{"formula": "ScMgRhPb", "sg": "F-43m", "xc": "DFT-r2SCAN", "enthalpy of formation [eV/atom]": -0.4}
{"formula": "Li4MgTe3", "sg": "P-43m", "xc": "r²SCAN+rVV10", "cell volume per atom [Å3/atom]": 28}
{"formula": "ReO3-type FeF3", "sg": "Pm-3m", "xc": "DFT-r2SCAN", "cell volume per atom [Å3/atom]": 14, "experiment": "FeF3 (R-3c): volume 12.98 Å³/atom (diffraction)"}
{"formula": "Rb3AcBr6", "sg": "P21/c", "xc": "r²SCAN+rVV10", "mass density [g/cm3]": 3.92, "formation energy with respect to competing phases [meV atom⁻¹]": 60, "cohesion energy [eV/atom]": 3.64}
{"formula": "FeCr2O7", "sg": "C2", "xc": "r²SCAN+U", "enthalpy of formation [eV/atom]": -1.6}
{"formula": "KAu", "sg": "P63/mmc", "xc": "DFT-r2SCAN", "cell volume per atom [Å3/atom]": 37}
{"formula": "Mg3N2", "sg": "P-3m1", "xc": "DFT-HSE06", "computed VBM–CBM gap [eV]": 2.8, "experiment": "Mg3N2 (Ia-3): band gap 2.8 eV"}
{"formula": "LaCrO4Cl", "sg": "C2/m", "xc": "DFT-HSE06", "computed smallest direct gap [eV]": 3.14}
{"formula": "LiFeSi2O6", "sg": "P32", "xc": "r²SCAN+U", "computed VBM–CBM gap [eV]": 3.0}
{"formula": "Rb2Ca9Se9", "sg": "P4/nmm", "xc": "DFT-r2SCAN", "mass density [g/cm3]": 3.31, "formation energy with respect to competing phases [meV atom⁻¹]": 28, "cohesion energy [eV/atom]": 4.21, "electronic DOS g(EF) [per eV per atom]": 0.13}
{"formula": "CsKS3", "sg": "Pnma", "xc": "r²SCAN+rVV10", "net spin moment [μB per atom]": 0.0}
{"formula": "Mn4RhSb4", "sg": "P63/mmc", "xc": "DFT-r2SCAN", "computed VBM–CBM gap [eV]": 0.0}
{"formula": "CaMn2Sb2", "sg": "I4/mmm", "xc": "r²SCAN+rVV10", "enthalpy of formation [eV/atom]": -0.5}
{"formula": "LiScBr4", "sg": "P2", "xc": "r²SCAN+rVV10", "net spin moment [μB per atom]": 0.0}
{"formula": "KZn4Sb3O12", "sg": "R3", "xc": "DFT-r2SCAN", "enthalpy of formation [eV/atom]": -1.7}
{"formula": "MgP4", "sg": "P21/c", "xc": "DD-r²SCANH", "computed VBM–CBM gap [eV]": 1.8}
{"formula": "MgHfF6", "sg": "P312", "xc": "r²SCAN0", "computed smallest direct gap [eV]": 11.48, "mass density [g/cm3]": 5.08, "formation energy with respect to competing phases [meV atom⁻¹]": 24}
{"formula": "Z-phase CrTaN", "xc": "DFT-r2SCAN", "mass density [g/cm3]": 12.31, "formation energy with respect to competing phases [meV atom⁻¹]": 84, "cohesion energy [eV/atom]": 6.23, "electronic DOS g(EF) [per eV per atom]": 0.32}
{"formula": "Ru2B", "sg": "P63/mmc", "xc": "DFT-r2SCAN", "cell volume per atom [Å3/atom]": 11}
{"formula": "Na4PdAuH4", "sg": "P4/mmm", "xc": "DFT-r2SCAN", "mass density [g/cm3]": 4.43, "formation energy with respect to competing phases [meV atom⁻¹]": 44, "cohesion energy [eV/atom]": 2.39, "electronic DOS g(EF) [per eV per atom]": 0.12}
{"formula": "AgCu2I3", "sg": "Cmme", "xc": "r²SCAN+rVV10", "mass density [g/cm3]": 6.03, "formation energy with respect to competing phases [meV atom⁻¹]": 21, "cohesion energy [eV/atom]": 2.82}
{"formula": "Cs4Mn3F12", "sg": "I4/mmm", "xc": "r²SCAN+U", "cell volume per atom [Å3/atom]": 18}
{"formula": "Ca2MnO2(OH)3", "sg": "P-1", "xc": "DFT-HSE06", "enthalpy of formation [eV/atom]": -2.0}
{"formula": "BaB3C3 clathrate", "xc": "DFT-PBE", "net spin moment [μB per atom]": 0.0}
{"formula": "AlMoO2(OH)2", "sg": "Fdd2", "xc": "DFT-r2SCAN", "cell volume per atom [Å3/atom]": 8}
{"formula": "MnFe2SiN4", "sg": "Pmn21", "xc": "DFT-r2SCAN", "maximum local moment m_max [Bohr magnetons]": 3.77, "μ_0M_s [T]": 0.00, "energetic preference for ferromagnetism over the lowest-lying alternative ordering [meV per magnetic atom]": -526}
{"formula": "Mn2Fe3Ni9P7", "sg": "P-6", "xc": "DFT-r2SCAN", "cell volume per atom [Å3/atom]": 11}
{"formula": "Sr2GeSe4", "sg": "Ama2", "xc": "HSEsol", "computed smallest direct gap [eV]": 2.70, "mass density [g/cm3]": 4.72, "formation energy with respect to competing phases [meV atom⁻¹]": -18, "experiment": "band gap 2.0 eV (optical), density 4.66 g/cm³ (orthorhombic, calculated from lattice parameters)"}
{"formula": "Mg3PN", "sg": "I4/mcm", "xc": "r²SCAN+rVV10", "cell volume per atom [Å3/atom]": 14}
{"formula": "BaCoS2", "sg": "Pmmn", "xc": "DFT-r2SCAN", "maximum local moment m_max [Bohr magnetons]": 2.14, "μ_0M_s [T]": 0.00, "energetic preference for ferromagnetism over the lowest-lying alternative ordering [meV per magnetic atom]": -107, "experiment": "BaCoS2 (P4/nmm): ordered moment 3 μB (for Co, roughly, by neutron diffraction, on a powder)"}
{"formula": "YCuS2", "sg": "P21/c", "xc": "DFT-r2SCAN", "bulk modulus [GPa]": 87}
{"formula": "RbDySe2", "sg": "R-3m", "xc": "DFT-r2SCAN", "enthalpy of formation [eV/atom]": -2.0}